Compound  Space group  Case  measured  Theory  Remark  Result
SiAs  Amm2, no. 38  -  -  r²SCAN  -  magnetization M 0.00 μB per atom
KSbF6  P-31c  -  KSbF6 (cubic, Ia-3): density 3.457 g/cm³  HSE  -  calculated minimum vertical gap between the valence and conduction bands 8.04 eV; mass density 2.62 g/cm3
LiMnRuBr6  P-31c, no. 163  -  -  r2SCAN+U+rVV10  -  maximum magnetic moment on an individual atom 4.56 Bohr magnetons; μ0M 0.00 T; energy gain of the FM state over the most stable alternative spin configuration -2 meV per magnetic atom
RbLuMg3Se5  R3m, no. 160  -  -  r2SCAN+rVV10  -  volume 27.2 Å3/atom
RbAlF4  P4/mbm  -  -  HSE  -  calculated minimum vertical gap between the valence and conduction bands 9.67 eV
Rb2Sr2Ir2O9  P-6m2  -  -  r²SCAN  -  mass density 6.04 g/cm3; decomposition energy ΔEd (compound minus competing phases) 13 meV atom⁻¹; E_coh per atom 4.67 eV atom⁻¹
Li2SiTeO6  C2221, no. 20  -  -  r2SCAN+rVV10  -  calculated energy gap 4.07 eV
Li2Zn3O4  P-4m2, no. 115  -  -  r²SCAN  -  magnetization M 0.00 μB per atom
RuSiP3  P-1, no. 2  -  -  r²SCAN  -  mass density 4.61 g/cm3; decomposition energy ΔEd (compound minus competing phases) 86 meV atom⁻¹; E_coh per atom 4.67 eV atom⁻¹
pentlandite-type Co8PdS8  -  -  -  r²SCAN  -  mass density 5.64 g/cm3; decomposition energy ΔEd (compound minus competing phases) 53 meV atom⁻¹; E_coh per atom 4.28 eV atom⁻¹; DOS at the Fermi level 0.42 per eV per atom
BaTa2O6  Fm-3m, no. 225  -  BaTa2O6 (orthorhombic): band gap 4.1 eV  HSE  -  calculated energy gap 3.43 eV
MgZr2N  R-3m, no. 166  -  -  r²SCAN  -  mass density 5.08 g/cm3; decomposition energy ΔEd (compound minus competing phases) 62 meV atom⁻¹; E_coh per atom 5.44 eV atom⁻¹; DOS at the Fermi level 0.66 per eV per atom
Cs2NaBF6  Fm-3m, no. 225  -  -  r²SCAN  -  mass density 4.62 g/cm3; decomposition energy ΔEd (compound minus competing phases) 365 meV atom⁻¹; E_coh per atom 4.14 eV atom⁻¹
defect chalcopyrite MnGa2Se4  -  -  band gap 2.5 eV (single crystal, 298 K, optical absorption edge)  GGA-PBE  -  calculated energy gap 1.24 eV
KMn4AsSe3  I4mm, no. 107  -  -  r2SCAN+rVV10  -  mass density 4.53 g/cm3; E_coh per atom 3.72 eV atom⁻¹; DOS at the Fermi level 0.144 per eV per atom
Gd2UO4N  R3m, no. 160  -  -  r²SCAN  the magnetic order is undecided  maximum magnetic moment on an individual atom 6.84 Bohr magnetons; μ0M 0.00 T; energy gain of the FM state over the most stable alternative spin configuration -10 meV per magnetic atom
SrLa2BeO5  I4/mcm, no. 140  -  -  r²SCAN  -  volume 13.4 Å3/atom
PbAu2S2  P41212  -  -  r2SCAN with spin-orbit coupling  -  r²SCAN spin-splitting energy ΔE at the VBM 11 meV; spin splitting at the bottom of the conduction band with the r2SCAN meta-GGA 27 meV; ΔE_valley (VBM, r2SCAN) 0.000 meV
CsZnFeF6  Imma, no. 74  -  -  r2SCAN+U  -  magnetization M 0.00 μB per atom
LaOsTcO6  P312  -  -  r²SCAN  -  mass density 7.05 g/cm3; decomposition energy ΔEd (compound minus competing phases) 15 meV atom⁻¹; E_coh per atom 6.01 eV atom⁻¹
TaO2Cl2  P-1  -  -  r2SCAN+rVV10  -  volume 20.1 Å3/atom
shandite-type Ni3Sn2S2  R-3m  -  -  r²SCAN  -  B0 82 GPa
Ba3MgPa2O9  P-3m1, no. 164  -  -  r²SCAN  -  E_form -3.48 eV atom⁻¹
CdSnSeBr2  Pnma  -  -  r2SCAN+rVV10  -  E_form -0.71 eV atom⁻¹
ZrNiBe2  Cmcm, no. 63  -  -  r²SCAN  -  E_form -0.29 eV atom⁻¹
SrNiF6  R-3m  -  -  r2SCAN+rVV10  -  mass density 4.57 g/cm3; decomposition energy ΔEd (compound minus competing phases) -138 meV atom⁻¹; E_coh per atom 4.31 eV atom⁻¹
LaTe3  Cmcm, no. 63  -  -  rev-vdW-DF2  -  E_form -1.10 eV atom⁻¹
Hf5Zr4C  R-3m, no. 166  no spin  -  r²SCAN  -  mass density 10.02 g/cm3; E_coh per atom 6.38 eV atom⁻¹; DOS at the Fermi level 1.22 per eV per atom
Cs2NiO3  Cmc21  -  -  r2SCAN+rVV10  -  mass density 4.70 g/cm3; E_coh per atom 3.72 eV atom⁻¹
K2La2Ti3O10  I4/mmm, no. 139  -  -  HSE  -  calculated minimum vertical gap between the valence and conduction bands 3.75 eV
LaB2C2  I4/mcm, no. 140  -  -  GGA-PBE  -  E_form -0.43 eV atom⁻¹
ThMn2Fe2Ga4  P4mm  -  -  the learned potential PET-OMATPES, at its own relaxed structure and not DFT's  -  equilibrium volume predicted by a machine-learned interatomic potential 16.47 Å3/atom; formation energy from a machine learning potential at its own optimized geometries -0.270 eV atom⁻¹; MLIP energy above competing phases (MLIP-relaxed structures) 119 meV atom⁻¹